crystal & space group & case & functional & remark & result & experiment \\
\hline
TiRuTe & F-43m & - & PBEsol+DMFT & - & max. long-lived d moment (PM state) 0.053 Bohr magnetons; largest instantaneous d-shell moment m$_{inst}$ 1.555 Bohr magnetons & - \\
Ni$_{2}$C & I4/mcm, No. 140 & - & HSE06 & doubtful & lowest Γ-point phonon frequency excluding acoustic modes (imaginary reported as negative) 39.03 cm⁻¹ & - \\
Pt$_{2}$Al & Cmc2$_{1}$, No. 36 & - & HSE06 & - & E$_{form}$ -0.8 eV/atom & Pt2Al (Pmma): formation enthalpy -264 kJ/mol (quoted from the de Boer 1988 and Pretorius 1991 compilations) \\
Li$_{2}$MgGa & Fm$\bar{3}$m, No. 225 & - & r²SCAN & - & cell volume per atom 16 Å³ per atom & - \\
In3AlSb2As2 & C2 & at 0.5 GPa & DD-r²SCANH+SOC & - & calculated lowest direct band-gap energy E$_{dir}$ 0.756 eV & - \\
Mo & Im-3m & -0.5% uniaxial strain along [110] & HSE06 & - & density of states within about 0.2 eV of the Fermi energy 0.442 states/eV per atom; mean magnitude of the group velocity on the Fermi surface 9.702 10⁵ m/s & - \\
Lu2PbI2 & R-3m & - & HSE06+D3(BJ) & - & cell volume per atom 32 Å³ per atom & - \\
SrPb3S4 & R-3m & - & DD-RSH-CAM & - & calculated lowest direct band-gap energy E$_{dir}$ 1.422 eV & - \\